At the r2SCAN+rVV10 level, KICl (I4/mmm, #139) (remark: without LO-TO splitting) shows a highest Γ-point phonon frequency of 205 cm-1.

According to HSE06, NaBeAs (P6_3/mmc, #194) (remark: without LO-TO splitting) has a highest Γ-point phonon frequency of 593 cm-1.

According to r2SCAN, Na3BiS4 (I-43m) (remark: without LO-TO splitting) has a highest Γ-point phonon frequency of 332 cm-1.

According to r2SCAN, K3MoO3F3 (R3, #146) (remark: without LO-TO splitting) has a highest Γ-point phonon frequency of 908 cm-1.

According to r2SCAN, PbAl2S4 (Cccm, #66) (remark: without LO-TO splitting) has a highest Γ-point phonon frequency of 513 cm-1.

At the r2SCAN level, glaserite-type K3ScV2O8 (remark: without LO-TO splitting) shows a highest Γ-point phonon frequency of 969 cm-1.

At the r2SCAN+rVV10 level, CsCaLuF6 (F-43m, #216) (remark: without LO-TO splitting) shows a highest Γ-point phonon frequency of 531 cm-1.

At the r2SCAN level, Li5NBr2 (Immm) (remark: without LO-TO splitting) shows a highest Γ-point phonon frequency of 652 cm-1.

According to r2SCAN+rVV10, PbGeBr2Cl2 (P2_1/m, #11) (remark: without LO-TO splitting) has a highest Γ-point phonon frequency of 222 cm-1.

According to r2SCAN, Ba3O2Te (Immm, #71) (remark: without LO-TO splitting) has a highest Γ-point phonon frequency of 346 cm-1.

At the PBEsol level, TaO2(ClO2) (P2_1, #4) (remark: without LO-TO splitting) shows a highest Γ-point phonon frequency of 931 cm-1.

According to r2SCAN, TlSbSe2 (R3m, #160) (remark: without LO-TO splitting) has a highest Γ-point phonon frequency of 169 cm-1.

According to r2SCAN+rVV10, zinc-blende LiF (remark: without LO-TO splitting) has a highest Γ-point phonon frequency of 463 cm-1. Measurements on LiF (Fm-3m) find a highest zone-centre phonon of 305.2 cm⁻¹.

According to r2SCAN, Ruddlesden-Popper Ba2ZrO4 (I4/mmm, #139) (remark: without LO-TO splitting) has a highest Γ-point phonon frequency of 533 cm-1.

According to r2SCAN+rVV10, Ba5Ga2Se8 (Cmce) (remark: without LO-TO splitting) has a highest Γ-point phonon frequency of 293 cm-1.

At the r2SCAN level, SbS2 (C2/m, #12) (remark: without LO-TO splitting) shows a highest Γ-point phonon frequency of 480 cm-1.